First-principles data

[DFT-r2SCAN] MgHgGe2P4 [I-4], +2.4% uniaxial strain along [001]: atomic volume = 22.3 A^3/atom
[PET-MAD-S 1.6 (machine-learned potential)] Ta6O [C2/m], at 3 GPa: atomic volume = 16.0 A^3/atom
[r2SCAN+SOC] Sn2Se [P63/mmc]: atomic volume = 26.6 A^3/atom
[DFT-r2SCAN] La8Sb3As2S3 [C2/m]: atomic volume = 30.4 A^3/atom
[DFT-r2SCAN] strontium calcium platinum oxide SrCaPt2O6 [C2/m, no. 12]: atomic volume = 11.9 A^3/atom
[rev-vdW-DF2] S5Se3Ti2W2 [P3m1, no. 156]: atomic volume = 19.3 A^3/atom
[r2SCAN+SOC] ScTa2Ga4 [I4/mmm], +1.5% biaxial strain in the (001) plane: atomic volume = 17.5 A^3/atom
[BEEF-vdW] MgAg2TiSe4 [I-4]: atomic volume = 27.4 A^3/atom
[DFT-PBEsol] Ag2BeSe3SiTe [P1, no. 1]: atomic volume = 23.1 A^3/atom
[GFN1-xTB (tight binding)] lead tin zinc selenide Pb5SnZnSe7 [R3m, no. 160], +2% uniaxial strain parallel to [0001] (remark: doubtful: the cells may differ in a second way, such as a distortion that only some of them made, so their differences needn't come from the stated change): atomic volume = 25.0 A^3/atom
[DFT-r2SCAN] intermetallic YSn3 [Cmcm, no. 63], pressure: 2 GPa: atomic volume = 26.0 A^3/atom
[PET-OMAD-S (machine-learned potential)] Cu3AgTiTe4 [I222], -0.8% biaxial strain in the (001) plane: atomic volume = 24.0 A^3/atom
[PET-OMat-S (machine-learned potential)] intermetallic FeRuIr4 [P2/m, no. 10]: atomic volume = 13.8 A^3/atom
[DFT-r2SCAN] Mo3Si4C7 [R3m]: atomic volume = 11.4 A^3/atom
[DFT-PBEsol] iron rhodium germanide FeRh2Ge [I4/mmm, no. 139], parallel spins: atomic volume = 13.2 A^3/atom
[DFT-r2SCAN] intermetallic CuIn3 [Pm-3m, no. 221]: atomic volume = 21.7 A^3/atom
[DFT-PBEsol] CdHg3S2Te2 [R3m, no. 160], +2% uniaxial strain parallel to [1-100]: atomic volume = 30.0 A^3/atom
[PET-MAD-S 1.6 (machine-learned potential)] intermetallic RhIn3 [P4_2/mnm, no. 136], pressure: 4 GPa: atomic volume = 21.1 A^3/atom
[DFT-r2SCAN] Nb3Zn2 [I4/mmm]: atomic volume = 16.8 A^3/atom
[DFT-HSE06] CdF2 [Pnma]: atomic volume = 12.5 A^3/atom [measured: CdF2 (Fm-3m): volume = 13.03 Å³/atom (diffraction)]
[HSE12s] vanadium cobalt boride VCo3B2 [P6/mmm, no. 191] (remark: doubtful: it relaxed to a cell whose proportions differ from the given one's by over 8%): atomic volume = 9.2 A^3/atom
[DFT-HSE06] coesite (O2Si), -0.8% uniaxial strain parallel to [001]: atomic volume = 11.5 A^3/atom [measured: unstrained O2Si (C2/c): volume = 12.71 Å³/atom (diffraction)]
[DFT-PBEsol] TiVWCo9 [R3m], -3.6% biaxial strain in the (11-20) plane: atomic volume = 10.4 A^3/atom
[DFT-r2SCAN] sodium gold gallium fluoride Na2AuGaF6 [C2/m, no. 12], (100) biaxial strain, ε = -1%: atomic volume = 13.8 A^3/atom
[DFT-PBEsol] actinium cadmium bismuth oxide AcCd2BiO6 [R3, no. 146], (0001) biaxial strain, ε = -3.6%: atomic volume = 14.8 A^3/atom
[SCAN+rVV10] cubic perovskite AlBiO3: atomic volume = 10.5 A^3/atom
[SCAN] intermetallic RuGa2 [Fddd, no. 70], (001) biaxial strain, ε = +1%: atomic volume = 14.0 A^3/atom
[DFT-PBEsol] MoNbAs3 [C2/m], -0.8% biaxial strain in the (100) plane: atomic volume = 17.5 A^3/atom
[PET-OMat-S (machine-learned potential)] CGeLaSiW2 [P4mm, no. 99]: atomic volume = 16.9 A^3/atom
[DFT-r2SCAN] ZrSiC2 [P3m1], +1.5% biaxial strain in the (0001) plane: atomic volume = 13.6 A^3/atom
[r2SCAN+SOC] titanium tantalum nitride Ti3Ta2N4 [C2/m, no. 12], pressure: 4 GPa: atomic volume = 10.7 A^3/atom
[PET-MAD-S 1.6 (machine-learned potential)] B2 AlIr [Pm-3m, no. 221], +3% uniaxial strain parallel to [110]: atomic volume = 13.7 A^3/atom